cubic trivanadium silicide by AM05 → V/N 13 Å^3/atom; vs lab value: volume = 13.24 Å³/atom (diffraction)
MnGeP₂ (manganese germanium diphosphide) (I4̄2d), geometry optimized with r2SCAN by r²SCANh → theoretical minimum vertical gap between the valence and conduction bands 2.21 eV
C14 TaFe₂ by revPBE → V/N 13 Å^3/atom
GdIn₃ (Pm3̄m) by r²SCAN0 → formation energy per atom -0.6 eV per atom
rock-salt yttrium nitride (Fm3̄m) by vdW-DF2 → length of lattice vector a 4.983 Å; vs lab value: a = 4.877 Å (NaCl type, 296 K)
rock-salt holmium nitride by PBE0 (remark: 4f levels left out) → theoretical minimum vertical gap between the valence and conduction bands 2.00 eV; vs lab value: HoN (Fm-3m): smallest direct gap = 1.48 eV (film, optical spectroscopy)
orthorhombic silicon diselenide by PBE → formation energy per atom -0.5 eV per atom; vs lab value: formation enthalpy = -180 kJ/mol (298 K, thermochemical tables)
chalcopyrite-type zinc germanium phosphide by B3LYP → formation energy per atom -0.3 eV per atom; vs lab value: formation enthalpy = -96.7 kJ/mol, or -0.251 eV/atom